Compound; Symmetry; Case; Functional; Cell volume per atom [Å3/atom]; measured
tetragonal N3Ti2Y; No. 139; -; LDA; 10.8; -
tetragonal CdIr5; No. 123; -; GGA-PBEsol; 14.8; -
SiC; P42/mnm; -; GGA-PBEsol; 10.8; SiC (R3m): volume 10.36 Å³/atom (diffraction)
tetragonal CuHfTi; No. 123; -; BEEF-vdW; 17.3; -
monoclinic MgSe2TeZn2; No. 8; -; r²SCAN+rVV10; 25.6; -
NiAs-type BaO; -; ε_biax = -1% in the (10-10) plane; PET-OMAD-S+D3(BJ) (machine-learned potential); 19.3; -
tetragonal B2CoLaNi; No. 119; -; WC; 12.9; -
monoclinic CNNbW; No. 6; -; GGA-PBEsol; 10.5; -
orthorhombic ordered Hf0.5Ti0.5C; No. 59; -; HSE; 11.3; -
Cu2SOH2; Pmn21; -; GGA-PBEsol; 13.0; -
rhombohedral BiInSSn; No. 160; -; r²SCAN; 32.4; -
cubic Cu3PTe4; No. 215; -; SG4; 24.9; -
tetragonal Al2CO; No. 122; -; GGA-PBEsol; 11.2; -
trigonal SSb2Sn2Te4; No. 164; -; r²SCAN+rVV10; 30.6; -
tetragonal Co2Si2V; No. 139; -; r²SCAN; 12.1; -
cubic GaHfNiPd; No. 216; -; r²SCAN; 15.0; -